DFT results

Bi17GdAs6Te18 (P1) was studied in HSE06, where its computed band gap equals 0.56 eV. Within HSE06, BeMgSi2N4 (Pc) is found to have a net magnetic moment of 0.00 μB per atom. Pt2Ta2C (P-3m1) was studied in r2SCAN, where its bulk modulus equals 241 GPa. The (10-11) surface of CrBa3N3 (P63/m) (nonmagnetic calculation) was studied in r2SCAN, where its surface energy equals 0.60 J/m². Within r2SCAN, Pt2Eu2O7 (Fd-3m) is found to have a volume of 12.4 Å³ per atom. The (010) surface of Li4Sr4Sb3As (Pmn21) was studied in r2SCAN+rVV10, where its surface energy equals 0.78 J/m². Within r2SCAN+U, Cs16Li16Co7O32S (P1) (remark: the magnetic order is undecided) is found to have a largest atomic moment of 2.95 μB, a magnetisation of 0.05 T and a lead of parallel spins over the best other order of -4 meV per magnetic atom. Within HSE06, 33R-SiC is found to have a volume of 10.3 Å³ per atom. When SiC (P3m1) is measured, the volume is 10.35 Å³/atom (diffraction). Within r2SCAN, a H_i center in Al3ZnIr5Si (C2/m) (remark: in a cell of 20 atoms) is found to have a binding energy of one added H atom of -1.05 eV and a volume that one added H atom takes up of 4.4 Å³. Cd6ZnS7HCl (Pmn21) was studied in G0W0 from r2SCAN, where its computed band gap by G0W0 equals 2.73 eV. Within r2SCAN, Pd4AsS7 (P1) is found to have a shear modulus of 31 GPa and a Young's modulus of 77 GPa. Sn7Ge9O24 (R3) was studied in r2SCAN, where its formation energy equals -1.63 eV per atom. Within HSE06, Bi11GdGe12Te36 (C2) is found to have a computed band gap of 0.92 eV. In10MgSe10S6 (R3m) was studied in r2SCAN+rVV10, where its volume equals 25.1 Å³ per atom. Within r2SCAN, the (101) surface of CdCa3O4 (C2/m) is found to have a surface energy of 0.78 J/m². Sc2CuLiSe4 (Pm) was studied in r2SCAN+rVV10, where its formation energy equals -1.53 eV per atom.